SrTiN2 (space group #129) / r²SCAN / V/N: 14.6 Å3/atom
ordered In0.5Al0.5Se (space group #140) / HSEsol / V/N: 24.8 Å3/atom
KSn4Te5 (space group #12) / r2SCAN+rVV10 / V/N: 32.6 Å3/atom
AgHg2BS4 (space group #82) / r²SCAN / V/N: 20.8 Å3/atom
CaAu2Si2 (space group #139) / r²SCAN / V/N: 18.9 Å3/atom [measured: volume 18.70 Å³/atom (diffraction)]
InGeTe3 (space group #162) / rev-vdW-DF2 / V/N: 31.9 Å3/atom
Bi2O2Se (space group I4/mmm) / r2SCAN+rVV10 / V/N: 18.3 Å3/atom [measured: volume 18.49 Å³/atom (diffraction)]
Ca3Rh7B2 (space group #166) / r²SCAN / V/N: 15.6 Å3/atom
Ge5Te6 (space group R-3m) / HSEsol / V/N: 26.4 Å3/atom
Pr4InTe3 (space group #221) / r2SCAN+rVV10 / V/N: 32.8 Å3/atom
Zn5OS4 (space group I-4m2) / r²SCAN / V/N: 17.7 Å3/atom
CrRh3 (space group P-6m2) / r²SCAN / V/N: 13.5 Å3/atom